Calculated properties

LDA predicts that the Ge_{Ga} defect in ordered Ga0.5Al1.5O3 (#146) (1 in 4) has a lattice constant a of 4.806 Å, a lattice constant c of 13.02 Å, a mean distance from the doped site to its 6 nearest neighbours of 2.060 Å and a change in volume per atom of 1.153 %.

rigid-ion Morse (force field) predicts that Al2O3 (#160) has a volume of 8.8 Å³ per atom. In the lab, Al2O3 (R-3c) shows a volume of 8.47 Å³/atom (diffraction).

PBEsol predicts that the (100) surface of NiSi (Pmmn) (8.9 Å film) has a surface energy of 1.80 J/m².

rVV10 gives an atomically thin sheet of TiSn2S4Se2 (#8) (2 layers) (remark: doubtful: the gap is so narrow that the bands may be crossed or inverted) a calculated smallest direct gap of 0.437 eV.

r²SCAN+rVV10 gives C substituting for Se in PdTeSe (P3m1) (1 in 9) (remark: doubtful: it includes the strain energy of another functional's geometry) a substitution energy of 4.70 eV.

HSEsol gives a (001) slab of orthorhombic SnF2 (8.2 Å film) an electron affinity of 1.90 eV.

LDA predicts that a sheet of In3GaSe3S has an energy of mixing from In3GaSe4 and In3GaS4 as such sheets of 0.693 meV/atom.

LDA gives ordered K0.5Na1.5Te (#115) a calculated band gap of 2.02 eV.